DFT results

## monoclinic intermetallic Pt5AgCu3Al3 (space group P2/m)
MACE-MPA-0 (machine-learned potential) results
Voigt–Reuss–Hill shear modulus: 69.63 GPa
modulus of elasticity (Hill average): 185.3 GPa
Voigt-Reuss-Hill Poisson ratio ν_VRH: 0.330
vL (polycrystal): 4.575 km s⁻¹
transverse elastic wave velocity in the polycrystal: 2.303 km s⁻¹
Debye temperature ΘD from the average sound velocity: 316.9 K

## tetragonal LaOF
HSEsol results
calculated band-gap energy: 6.09 eV

## cubic BN (space group F-43m), ε_biax = -1% in the (001) plane
PBE results
strain energy: 3.394 meV/atom
mean in-plane stress (negative in compression): -9.079 GPa

## tetragonal rubidium titanium fluoride (Rb3TiF7) (space group P4/mbm), uniaxial [100] strain of -1.5%
PBE+U results
remark: doubtful
hole effective mass (harmonic mean over directions): 5.039 mₑ

## aluminum nitride (AlN), ε_biax = -1% in the (0001) plane
GW (G0W0 from PBE) results
calculated smallest direct gap: 5.725 eV
experimental value: unstrained AlN (wurtzite, P63mc): band gap = 6.28 eV (300 K)

## zinc-blende ZnSe (space group F-43m)
r²SCAN+D3(BJ) results
Voigt–Reuss–Hill shear modulus: 30.95 GPa
modulus of elasticity (Hill average): 80.73 GPa
ΔE relative to the WZ phase: -4.72 meV/atom
Voigt-Reuss-Hill Poisson ratio ν_VRH: 0.304
vL (polycrystal): 4.516 km s⁻¹
experimental value: shear modulus = 29.1 GPa, Young's modulus = 67.2 GPa (cubic), Poisson's ratio = 0.28 (zinc blende), longitudinal speed of sound = 4.27 km/s (298 K)

## RuMoN2 (space group R-3m), at 4 GPa
LDA results
D(E) averaged from about 0.2 eV below to about 0.2 eV above EF: 0.664 states/eV per atom
average Fermi velocity: 4.802 10⁵ m/s

## monoclinic tungsten molybdenum silicide (W3MoSi8) (space group C2/m)
LAK results
remark: doubtful: it includes the strain energy of another functional's geometry
formation energy: -0.26 eV per atom

## hexagonal NbMoS2Se2 (space group P-6m2), ε_biax = +1.5% in the (0001) plane
PBE+D3(BJ) results
calculated band-gap energy: 0.00 eV

## orthorhombic gallium aluminum arsenide (Ga2AlAs3) (space group Imm2)
GFN1-xTB (tight binding) results
remark: without LO-TO splitting
top zone-centre optical mode: 325 1/cm

## hexagonal RuMoCN (space group P-6m2)
MACE-MPA-0 (machine-learned potential) results
formation energy: 0.21 eV per atom

## hexagonal intermetallic CuCo (space group P-6m2)
MACE-MPA-0 (machine-learned potential) results
Voigt–Reuss–Hill shear modulus: 59.22 GPa
modulus of elasticity (Hill average): 158.4 GPa
elastic modulus C11: 278.5 GPa
elastic modulus C12: 175.1 GPa
elastic modulus C13: 74.32 GPa
elastic modulus C33: 273.1 GPa